Computed values

crystal; space group; system; theory; remark; result; experiment
Cd2MgSeTe2; P3m1; -; DFT (PBE); -; lowest Γ-point phonon frequency excluding acoustic modes (imaginary reported as negative) 28.23 cm⁻¹; -
TaAl2; Cmmm; -; DFT (PBEsol); -; density of states within about 0.2 eV of the Fermi energy 0.460 states/eV per atom; -
GaAlN2; P3m1; -; revPBE; -; εs 9.9; -
In4AlP5; Imm2; at 2 GPa; AM05; -; calculated smallest valence-to-conduction band gap at the same k-point 1.020 eV; Al0.2In0.8P (P63mc): band gap = 1.8 eV (nanostructure, 300 K, broad cathodoluminescence peak assigned to the shell)
HfW2ZrO8; P2/m; -; DFT (PBEsol); -; mean distance between the zirconium site and the 6 closest atoms 2.130 Å; -
HfZr3Nb2N6; P3m1; -; r²SCAN+SOC; -; density of states within about 0.4 eV of the Fermi energy 0.363 states/eV per atom; -
CrPSe4; -; ultrathin sheet, in-plane εxx = εyy = -2.4%; DFT (PBEsol); -; valence band maximum below the vacuum level 5.00 eV; -
TaNbN2; P-6; (0001) biaxial strain, ε∥ = -2.4%, ε⊥ = 0; DFT (PBE); -; "nearest-neighbor distance averaged over all atoms 2.062 Å; minimum first-shell distance around Ta 2.135 Å; first-shell Ta bond distance (max.) 2.141 Å"; -
Cd2ZnSeTe2; P3m1; -; DFT (PBE); -; "unit-cell edge length a 4.463 Å; c 10.95 Å; mass density 5.489 g/cc; nearest-neighbor distance averaged over all atoms 2.666 Å"; -
GeSi8C3; Cm; -; DFT (PBE); -; density of states within about 0.4 eV of the Fermi energy 0.117 states/eV per atom; -
rock-salt ZrN; Fm-3m; +2% biaxial strain in the (001) plane; DFT (PBEsol); -; "mass density 7.176 g/cc; nearest-neighbor distance averaged over all atoms 2.260 Å; minimum first-shell distance around N 2.260 Å; first-shell N bond distance (max.) 2.321 Å; perpendicular strain ε⊥ along the (001) normal -0.706 %"; unstrained ZrN (cubic, Fm-3m): density = 7.32 g/cm³ (293 K)
tetragonal BaTiO3; P4mm; -4.5% uniaxial strain along [001], other dimensions held; DFT (PBE); -; calculated smallest valence-to-conduction band gap at the same k-point 2.151 eV; unstrained BaTiO3 (tetragonal, P4mm): smallest direct gap = 3.05 eV (single crystal, 298 K, from k^2 extrapolation, optical absorption edge)
Ag9InSn2; P-6m2; -; PET-OMat-S (machine-learned potential); -; formation energy 0.05 eV atom⁻¹; -
PtO2; -; ultrathin sheet, in-plane εxx = εyy = +1.6%; rSCAN; -; "strain energy 7.828 meV atom⁻¹; average in-plane stress (tensile positive) 2.924 N/m"; -
La5AgPb3; P6_3/mcm; +0.8% (10-10) biaxial strain; DFT (PBE); -; "density of states within about 0.4 eV of the Fermi energy 1.017 states/eV per atom; strain energy 0.904 meV atom⁻¹; average in-plane stress (σxx + σyy)/2 (tensile > 0) 0.544 GPa"; -
SrNi2As2; I4/mmm; +2% biaxial strain in the (001) plane; DFT (PBE); -; "density of states within about 0.2 eV of the Fermi energy 0.560 states/eV per atom; strain energy 3.637 meV atom⁻¹; average in-plane stress (σxx + σyy)/2 (tensile > 0) 2.000 GPa"; -
Al4P3N; P-43m; -; DFT (r2SCAN); -; volume 17.4 Å³ per atom; -
MnNb2O6; P4_2/mnm; -; DFT (PBEsol); -; maximum atom-resolved spin moment 3.840 Bohr magnetons; -
NiZn4; Im-3m; -; WC; doubtful; density of states within about 0.2 eV of the Fermi energy 0.264 states/eV per atom; -
WReS4; -; ultrathin sheet, in-plane εxx = εyy = +0.5%; DFT (PBE); -; WF 4.31 eV; -
SnGeSi2O8; P3m1; -; PBE0; -; calculated smallest valence-to-conduction band gap at the same k-point 5.291 eV; -
C; P43212; -; Tersoff (force field); -; "isotropic shear modulus μ (Hill approximation) 233.7 GPa; Hill-averaged Young's modulus 538.8 GPa; relative total energy (P63/mmc phase taken as zero) 1413 meV atom⁻¹; polycrystalline Poisson's ratio ν (Hill average) 0.153; Vickers hardness (empirical model) 35.29 GPa; isotropic aggregate VP 12.89 km s⁻¹"; "C (cubic, Fd-3m): longitudinal speed of sound = 18.2 km/s; C (diamond, Fd-3m): shear modulus = 533 GPa (polycrystal, 298 K), Young's modulus = 1000 GPa (298 K), Poisson's ratio = 0.07 (298 K), Vickers hardness = 10060 kgf/mm² (298 K)"
CoZrP2; P4/nmm; +2% [001] uniaxial strain; DFT (PBE); -; average transverse strain -0.516 %; -
L12 Fe3Pt; Pm-3m; -1.2% biaxial strain in the (001) plane; DFT (PBE); -; net magnetic moment μ 2.06 μB per atom; unstrained Fe3Pt (Cu3Au (L1_2) type, ordered, Pm-3m): saturation moment per atom = 2.2 μB (extrapolated to 0 K, magnetization)
InN; F-43m; -2% (001) biaxial strain; DFT (PBEsol); without LO-TO splitting; maximum zone-center phonon frequency (no LO-TO splitting) 481 cm⁻¹; InN (F-43m): highest zone-centre phonon = 457 cm⁻¹ (film, Raman scattering)
CoCu2; I4/mmm; -; MACE-MPA-0 (machine-learned potential); -; bulk modulus 147 GPa; -
Ag2CuAl; P3m1; uniaxial strain ∥ [11-20]: +1.6%, transverse dimensions constant; PBE+D3; -; density of states within about 0.2 eV of the Fermi energy 0.206 states/eV per atom; -
Mo; Im-3m; -; DFT (r2SCAN); -; bulk modulus 274 GPa; bulk modulus = 261.2 GPa
Fe5Pt2Ni3; P4/mmm; +1% (001) biaxial strain; DFT (PBEsol); -; perpendicular strain ε⊥ along the (001) normal -1.119 %; -
ZrRuC; P-62m; -; DFT (r2SCAN); -; density of states within about 0.2 eV of the Fermi energy 0.473 states/eV per atom; -
Mg5ZnO6; C2/m; -; mBJ; -; calculated E_gap 5.34 eV; -
Al2PAs; P3m1; -; HSE06+D3(BJ); -; calculated smallest valence-to-conduction band gap at the same k-point 2.724 eV; -